First-principles data

Task: estimate the PBEsol result for In3AlP3As (space group #38) (+2.4% biaxial strain in the (010) plane).
Answer: E(ε) − E(0) 11.54 meV per atom and average of the two in-plane principal stresses (tension taken as positive) 3.059 GPa

Q: What does HSE06 give for Cu2AlGaSe4 (space group #82)?
A: The theoretical direct band gap is 1.784 eV.

Q: What does PBEsol+SOC give for Fe2NiSi (space group F-43m)?
A: The electronic DOS in a window of about ±0.2 eV centered on the Fermi energy is 0.977 states/eV per atom, the largest local spin magnetic moment μ_spin is 2.539 Bohr magnetons and the magnitude of the largest atomic orbital magnetic moment is 0.051 Bohr magnetons.

Task: estimate the PET-OMAD-S (machine-learned potential) result for Ge3Pb5 (space group #215).
Answer: lowest Γ-point phonon frequency excluding acoustic modes (imaginary reported as negative) 14.35 cm-1

Task: estimate the r2SCAN result for GaAlAsSb (space group Pmc21) (-0.5% biaxial strain in the (100) plane).
Answer: E(ε) − E(0) 0.564 meV per atom and average of the two in-plane principal stresses (tension taken as positive) -0.699 GPa

Q: What does HSE06 give for LuGaSe2 (space group #166)?
A: The theoretical energy band gap is 1.18 eV.

Task: estimate the SevenNet-l3i5+D3(BJ) (machine-learned potential) result for zinc metavanadate (space group #38).
Answer: V/N 15.3 A^3/atom
In experiments on ZnV2O6 (C2), the volume is 11.07 Å³/atom (diffraction).

Task: estimate the LDA result for LiAsCO (space group #63).
Answer: harmonic mean of the directional hole effective masses 0.645 m₀

Q: What does PET-OMat-S (machine-learned potential) give for CaLaPdGa (space group F-43m)?
A: The V/N is 24.8 A^3/atom.

Task: estimate the SevenNet-0 (machine-learned potential) result for Mg2Mn2SiGe (space group Imma) (remark: not the ground state).
Answer: B_0 65 GPa

Task: estimate the SG4 result for Mg2CdZnO4 (space group #47).
Answer: theoretical direct band gap 0.743 eV

Task: estimate the WC result for dicobalt nitride (space group #58) (+5.4% shear strain between [010] and [100]).
Answer: electronic DOS in a window of about ±0.2 eV centered on the Fermi energy 0.884 states/eV per atom

Q: What does r2SCAN give for ReRh2 (space group #63) (remark: without LO-TO splitting)?
A: The highest phonon wavenumber at q = 0 (without LO–TO splitting) is 259 cm-1.

Q: What does BEEF-vdW give for W3TaRh2 (space group #42)?
A: The electronic DOS in a window of about ±0.2 eV centered on the Fermi energy is 0.976 states/eV per atom.

Task: estimate the r2SCAN result for Sc2Zr2CoNiZn2 (space group #107).
Answer: ΔH_f -0.33 eV atom⁻¹

Task: estimate the PET-OMAD-S (machine-learned potential) result for Zr5TiN6 (space group #164).
Answer: C44 179.2 GPa, Poisson's ratio (Hill) 0.266, longitudinal acoustic velocity (polycrystalline average) 7.712 km/s, v_t (polycrystal) 4.357 km/s and Θ_D (elastic) 641.6 K

Q: What does r2SCAN give for zirconium germanate (space group #65) (-1.5% biaxial strain in the (010) plane)?
A: The V/N is 10.8 A^3/atom.
Measurements on unstrained ZrGeO4 (I41/a) find a volume of 10.41 Å³/atom (diffraction).

Q: What does PET-MAD-S 1.6 (machine-learned potential) give for Be2Cd3SSe4 (space group #44)?
A: The ΔH_f is -0.81 eV atom⁻¹.

Task: estimate the MACE-MPA-0 (machine-learned potential) result for chalcopyrite CdSnP2 (space group I-42d) (+2.25% shear strain between [001] and [100]).
Answer: lowest Γ-point phonon frequency excluding acoustic modes (imaginary reported as negative) 52.24 cm-1

Task: estimate the HSE06 result for Pd3Zn (space group #221) (remark: doubtful).
Answer: electronic DOS in a window of about ±0.2 eV centered on the Fermi energy 0.679 states/eV per atom and mean Fermi velocity ⟨v_F⟩ 4.338 10⁵ m/s

Task: estimate the r2SCAN result for AlLaNi2As2 (space group #164) (remark: doubtful: two programs disagree under PBEsol).
Answer: Drude ħω_p (rms average over x, y and z) 1.579 eV

Task: estimate the rVV10 result for Sn3S4Se2 (space group #8).
Answer: V/N 24.8 A^3/atom

Task: estimate the HSE06 result for CaAg2SiS3Se (space group #1).
Answer: ΔH_f -0.89 eV atom⁻¹

Q: What does LDA give for quicklime (space group #186)?
A: The V/N is 15.4 A^3/atom.
As measured, CaO (Fm-3m) has a volume of 13.94 Å³/atom (298 K, diffraction).